DFT results

DFT-PBEsol predicts that chalcopyrite AgAlS2 [I-42d] (at 1 GPa) has a V/N of 20.4 Å³/atom. Measurements on AgAlS2 (I-42d) at ambient pressure find a volume of 20.80 Å³/atom (diffraction).
DFT (LDA) gives Hf3TiIn [Imm2, #44] (ε_[100] = +3%, uniaxial) a near-Fermi-level density of states (DOS, window half-width ≈ 0.2 eV) of 1.096 states/eV per atom, a ΔE vs. the undeformed cell of 2.173 meV/atom and a uniaxial stress (+ tensile, − compressive) of 1.363 GPa.
DFT-r2SCAN predicts that Ba2ZnF6 [P-3m1, #164] (ε = +1.5% along [0001], all other strain components zero) has a ΔE vs. the undeformed cell of 1.214 meV/atom and a uniaxial stress (+ tensile, − compressive) of 1.751 GPa.
DFT-r2SCAN gives Heusler FeCo2Ge [Fm-3m, #225] (ε = +2.4% along [110], all other strain components zero) (remark: without LO-TO splitting) a top zone-centre optical mode of 252 cm⁻¹.
DFT (LDA) predicts that ordered InAs0.25P0.75 [Pm-3m, #221] (ε = +2% along [110], all other strain components zero) has a near-Fermi-level density of states (DOS, window half-width ≈ 0.2 eV) of 0.595 states/eV per atom.
revM06 predicts that CdSc2SeTe3 [P1] has a calculated electronic band gap of 3.67 eV.
DFT-HSE06 predicts that Mo2NiRh [Cmmm] has a V/N of 13.6 Å³/atom.
PET-OMAD-S (machine-learned potential) predicts that HfTiZn2 [Fm-3m] (remark: without LO-TO splitting) has a top zone-centre optical mode of 223 cm⁻¹.
DFT-PBEsol predicts that GaAl5P6 [P-4m2, #115] (at 4 GPa) has a calculated electronic band gap of 1.35 eV.
DFT-r2SCAN predicts that ordered Mg0.25Cd0.75S0.5Se0.5 [R3m, #160] has a unit cell dimension a of 3.900 angstrom, a c-axis length of 38.26 angstrom, a density of 5.769 g/cm³ and an average nearest-neighbor distance of 2.737 angstrom.
DFT-PBEsol gives KScTe2 [P63/mmc, #194] (lattice fixed to that of RbScTe2) (remark: doubtful) a low-frequency dielectric constant of 17.8.
DFT-PBEsol gives HfIrSi2 [Pmn21, #31] a formation energy from the elements of -0.71 eV/atom.
DFT-r2SCAN predicts that MgCu2SiS4 [Pmn21] (+1.5% biaxial strain in the (001) plane) has a maximum distance from Cu to its first-shell neighbors of 2.342 angstrom and a relative change in the (001) interplanar spacing of -1.014 %.
DFT-r2SCAN predicts that YIn2GaN4 [P-42m, #111] has a low-frequency dielectric constant of 12.2.
DFT-r2SCAN predicts that WTa2VC3 [R3m, #160] has a near-Fermi-level density of states (DOS, window half-width ≈ 0.2 eV) of 0.403 states/eV per atom.
MACE-MPA-0+D3(BJ) (machine-learned potential) predicts that InGa2TeSe2 [P3m1, #156] (under biaxial strain of +2.4% in the (0001) plane) has a lowest q = 0 optical phonon frequency ν_opt (minus sign if imaginary) of 17.25 cm⁻¹.
DFT-HSE06 gives scheelite-type BiAsO4 a calculated electronic band gap of 4.40 eV.
MACE-MPA-0 (machine-learned potential) predicts that Mg2AuAg [Fm-3m, #225] has a V/N of 18.1 Å³/atom.
OFR2 predicts that ScMo5 [C2/m, #12] has a V/N of 16.0 Å³/atom.
DFT-HSE06 predicts that CaRu2As2 [I4/mmm] has a calculated electronic band gap of 0.00 eV.
DFT (LDA) gives Ta2CuPdAl2 [C2/m] a V/N of 14.4 Å³/atom.
DFT (LDA) predicts that ordered MoS0.5SeTe0.5 [P3m1, #156] has a V/N of 19.8 Å³/atom.
HSE06+BSE gives ordered Ga0.5Al0.5N [P3m1, #156] (under biaxial strain of -2.4% in the (10-10) plane) a n(589 nm) with excitonic effects of 2.281.
r²SCAN+rVV10 predicts that WMn2Ga [Fm-3m] has a V/N of 14.0 Å³/atom.